formula & space group & system & lab value & theory & remark & result \\
\hline
Ir3NiSi2 & P-4m2 & (111) face, without spin polarization & - & r2SCAN & - & WF 5.19 eV \\
C4Hf5N & C2/m & - & - & r2SCAN, with independent particles & - & k_film(365 nm) 1.63; n_film(365 nm) 2.74 \\
AgPt4 & R-3m & - & - & r2SCAN & - & calculated E_g 0.00 eV \\
BeMgS2 & I-42d & - & - & r2SCAN & - & heat of formation -1.39 eV atom⁻¹ \\
CoCu3Al6 & P3m1 & - & - & r2SCAN, for the best-conducting or the mean polarisation & above a zero of ε1 at 1.38 eV that is too damped to count & energy ħω_pl of the lowest plasma resonance (highest-conductivity or mean polarisation) 16.66 eV \\
cristobalite-type AsBO4 & I-4 & temperature: 300 & - & Boltzmann equation in the hybrid HSE06 & - & average lattice thermal conductivity at 300 K from the Boltzmann transport equation (HSE06) 40.36 W/(m K); lowest principal lattice thermal conductivity (LTC) at 300 K from an HSE06 phonon BTE calculation 34.11 W/(m K); anisotropy factor κ_lat(max)/κ_lat(min) at T = 300 K from the BTE with the HSE06 hybrid functional 1.28; mean frequency-normalised phonon linewidth at 300 K from HSE06 Boltzmann transport 0.77 %; ratio of coherences' conductivity κ_C to total lattice thermal conductivity at 300 K (Boltzmann equation, HSE06) 0.29 % \\
Ni2Co3O8 & C2/m & - & - & r2SCAN & - & shear modulus 94 GPa; Young's modulus E 241 GPa \\
ramsdellite-type O2Ti & - & - & O2Ti (phase not stated): Young's modulus = 280 GPa (typical, dense ceramic); O2Ti (rutile, P42/mnm): shear modulus = 112.4 GPa (298 K, isotropic average) & r2SCAN+rVV10 & - & shear modulus 62 GPa; Young's modulus E 152 GPa \\
MgN2Ti & I41/amd & - & - & r2SCAN & - & average electron effective mass 0.33 m_0 \\
Fe3Ni8 & C2/m & - & - & r2SCAN & - & maximum local magnetic moment 3.12 μ_B; net magnetization 1.41 T; Fermi-level spin polarization magnitude 66 %; energy of the lowest non-ferromagnetic order relative to the ferromagnetic state 39 meV per magnetic atom \\
CrGaO6Te & P42nm & - & - & Boltzmann equation in r2SCAN+U & without scattering by spins & maximum-to-minimum directional phonon thermal conductivity ratio at 300 K from r²SCAN+U 1.13; lowest directional κ_L at 300 K (r²SCAN+U) 25.79 W/(m K); directionally averaged κ_L at 300 K (BTE, r2SCAN+U) 26.93 W/(m K) \\
V2C & P-3m1 & - & V2C (Pbcn): volume = 10.99 Å³/atom (diffraction) & r2SCAN & - & cell volume per atom 10.8 Å³ per atom \\
AsTeY & Pnma & - & - & G0W0 from r2SCAN (with r2SCAN's spin-orbit coupling added) & - & calculated minimum direct band gap (G0W0+SOC) 0.56 eV; calculated difference between the direct and fundamental band gaps (G0W0+SOC) 0.03 eV \\
Bi2O7Te2 & C2/m & - & - & HSE06 & - & electronic part of the relative permittivity (ε_el) 4.17; lowest optical phonon frequency at Γ -51 cm^-1; top of the phonon spectrum at Γ with the LO–TO correction applied 783 cm^-1 \\
Fe6MnSn & Cmmm & - & - & r2SCAN & - & heat of formation 0.12 eV atom⁻¹ \\
Zr4Pt2N & Fd-3m & (100) surface & - & r2SCAN+rVV10 & - & WF 3.58 eV \\
O9ScV3 & P21/m & - & - & HSE06 & - & calculated E_g 4.15 eV \\
Li2CdGeS4 & Pmn21 & - & band gap = 3.15 eV & r2SCAN & - & calculated E_g 2.81 eV \\
Ta4TiW3 & P4/mmm & - & - & r2SCAN & - & heat of formation -0.03 eV atom⁻¹ \\
AgNbNi4 & F-43m & spin-orbit: if heavy & - & r2SCAN & - & ρ_ph(300 K) along the best-conducting direction (r2SCAN, SOC-corrected where applicable) 32.77 uOhm cm; ratio of worst-direction to best-direction resistivity in r2SCAN, after any SOC correction 1.00; electron-phonon resistivity at 77 K in the Ziman approximation 4.65 uOhm cm; phonon-limited TCR at 300 K (r2SCAN, including any SOC correction) 0.370 % per K; Drude relaxation time at 300 K (r2SCAN, with any spin-orbit correction) 31.6 fs; r²SCAN intraband plasma frequency with spin-orbit coupling correction, if any 2.17 eV \\
SbSe4Y5 & Immm & - & - & r2SCAN & - & shear modulus 38 GPa; Young's modulus E 98 GPa \\
M'-DyO4Ta & - & - & - & HSE06 & 4f moments left out & net magnetic moment μ 0.00 μB/atom \\
AlLa3O & Pm-3m & - & - & r2SCAN+rVV10, at 300 K with vibrations & - & mean atomic volume at T = 300 K (r²SCAN, lattice vibrations included) 25.53 Å³ per atom \\
BaCa2O3 & P-3m1 & temperature: 300 & - & Boltzmann equation in the hybrid HSE06 & - & average lattice thermal conductivity at 300 K from the Boltzmann transport equation (HSE06) 3.82 W/(m K); lowest principal lattice thermal conductivity (LTC) at 300 K from an HSE06 phonon BTE calculation 3.24 W/(m K); anisotropy factor κ_lat(max)/κ_lat(min) at T = 300 K from the BTE with the HSE06 hybrid functional 1.27; mean frequency-normalised phonon linewidth at 300 K from HSE06 Boltzmann transport 3.66 %; ratio of coherences' conductivity κ_C to total lattice thermal conductivity at 300 K (Boltzmann equation, HSE06) 7.99 % \\